Computed values

VAg2BaS4 (I222, No. 23) / mBEEF (remark: doubtful: it includes the strain energy of another functional's geometry) / formation energy -1.00 eV per atom
Ni2PtFeMn2 (P4mm, No. 99), (110)-oriented surface, 5.8 Å slab / GGA-PBEsol / work function 4.75 eV
Al8Si (I4/mmm, No. 139), Tl dopant on an Al site (TlAl) (next to 10 Al and 2 Si), 1 of 64 replaced / r2SCAN meta-GGA / density of states within about 0.4 eV of the Fermi level 0.379 states/eV per atom
beta-Sr2SiO4 (P2_1/c, No. 14), Cd dopant on a Si site (CdSi), 1 of 4 replaced / r2SCAN+D3(BJ)-ATM / net spin moment of the cell 2 μB / largest spin moment on one atom 0.613 μB
Sn2Pb6Se7Te (Pm, No. 6), Sb dopant on a Se site (SbSe) (site 4 of 7), 1 of 14 replaced / r2SCAN meta-GGA / lattice constant a 10.68 Å / lattice constant b 4.356 Å / lattice constant c 10.91 Å / mean distance from the doped site to its 6 nearest neighbours 3.116 Å / change in volume per atom 0.177 %
Pt3Si (Pnma), (001) surface, 5.5 Å film / r2SCAN meta-GGA / density of states within about 0.2 eV of the Fermi level 0.664 states/eV per atom
NaLiMnS2 (P1), neutral Li vacancy, 30-atom cell / r2SCAN meta-GGA / mean outward shift of the defect site's first shell of neighbours 0.061 Å / largest shift of a host atom 0.138 Å
GaFe3, (10-10) slab, ca. 13 Å thick, outermost iron exchanged for cobalt / BEEF-vdW / work function 4.86 eV
TaCo2Ga (Fm-3m), (110) surface, 4.2 Å film / GGA-PBEsol / magnetic moment 0.00 μB per atom
LiNbO3-type MgTiO3 (R3c), Mo substituting for Ti, 1 in 8 / PBE0 (remark: doubtful) / calculated widest gap near the Fermi level 2.485 eV; vs measured: undoped MgTiO3 (R-3): band gap 3.7 eV (298 K)
BaSrMgAs2 (Cmc21), (100) surface, 9.0 Å film / PET-OMAD-S (machine-learned potential) / surface energy 0.79 J/m²
TaNb4TiC6 (P1, No. 1) / HSE12s / density of states within about 0.4 eV of the Fermi level 0.273 states/eV per atom
AgIrMo5Ti (Pmm2, No. 25) / r2SCAN meta-GGA / density of states within about 0.4 eV of the Fermi level 0.939 states/eV per atom
YPdAuAg (I-4m2) / GGA-PBEsol / volume 18.2 Å³ per atom
Ti2TaFe (P4/mmm), (110) surface, 6.3 Å film / r2SCAN meta-GGA / work function 4.26 eV
Nb2FeRh9 (P4/mmm), Mn substituting for Fe, 1 in 4 / GGA-PBEsol / density of states within about 0.4 eV of the Fermi level 0.798 states/eV per atom / spin polarisation near the Fermi level 12.23 % / net spin moment of the cell 13.39 μB / largest spin moment on one atom 3.207 μB
Ba2MgUO6 (Fm-3m), F substituting for O, 1 in 18 / HSE06 hybrid DFT (remark: doubtful: it includes the strain energy of another functional's geometry) / substitution energy -1.08 eV
Ca5Sr3 (Cmmm, No. 65), Na dopant on a Ca site (NaCa) (site 2 of 3), 1 of 20 replaced / GGA-PBEsol / density of states within about 0.4 eV of the Fermi level 1.245 states/eV per atom
Sn4S6SeTe (P3m1), neutral Se-on-Sn antisite (site 4 of 4), 36-atom cell, from the pure elements / mBEEF (remark: doubtful: it includes the strain energy of another functional's geometry) / formation energy 2.77 eV
InTe (Fm-3m), neutral In vacancy, 32-atom cell, In-rich / GGA-PBEsol / formation energy 0.48 eV
AlZnZr2, (010) slab, ~8 Å thick, indexed on the ordered crystal's axes, outermost Al replaced by Ga / GGA-PBEsol / density of states within about 0.2 eV of the Fermi level 1.296 states/eV per atom
HfTe3 (P2_1/m, No. 11), I dopant on a Te site (ITe) (site 1 of 3), 1 of 24 replaced / HSE06+D3(BJ) (remark: doubtful: it includes the strain energy of another functional's geometry) / substitution energy -0.44 eV
PdNiSr6Ca2 (Amm2, No. 38) / HSE06 hybrid DFT / volume 43.5 Å³ per atom
AlTi6As2 (P31m, No. 157), neutral As vacancy (VAs), supercell of 27 atoms / r2SCAN meta-GGA / mean outward shift of the defect site's first shell of neighbours -0.044 Å / largest shift of a host atom 0.322 Å
Zn4SrGe3 (P4/mmm, No. 123), Hf dopant on a Sr site (HfSr), x_Hf = 25% / r2SCAN+rVV10+SOC / density of states within about 0.4 eV of the Fermi level 0.231 states/eV per atom
Mn5CuS8 (I-4m2, No. 119), Al dopant on a Mn site (AlMn) (4-fold site), 1 of 10 replaced / optB88-vdW / density of states within about 0.4 eV of the Fermi level 0.578 states/eV per atom / spin polarisation near the Fermi level -66.38 % / net spin moment of the cell 12.01 μB / largest spin moment on one atom 3.479 μB
UO3 (P2_12_12_1, No. 19), (100)-oriented surface, 7.8 Å slab / r2SCAN meta-GGA / calculated smallest direct gap 1.901 eV; vs measured: bulk UO3 (P21): band gap 2.17 eV (experimental value quoted from Idriss)
Al2ZnPtCa (I4mm, No. 107), (100)-oriented surface, 8.2 Å slab / HSE06 hybrid DFT / calculated band gap 0.00 eV
Ru2CoNi2Al3 (R3m), neutral Ni-on-Co antisite, 32-atom cell / HSE03 / density of states within about 0.4 eV of the Fermi level 0.273 states/eV per atom / spin polarisation near the Fermi level -13.75 % / net spin moment of the cell 12.27 μB / largest spin moment on one atom 2.351 μB
Heusler AlCu2Ti / HSE06 hybrid DFT / density of states within about 0.4 eV of the Fermi level 0.317 states/eV per atom
ZnHgMgTe3 (Cm, No. 8), Cu dopant on a Hg site (CuHg), 1 of 6 replaced / r2SCAN+SOC (remark: doubtful: it includes the strain energy of another functional's geometry) / substitution energy 0.75 eV
ZnAu2Y3 (P4/mmm, No. 123), (110)-oriented surface, 12.6 Å slab / GGA-PBEsol / surface energy 1.14 J/m²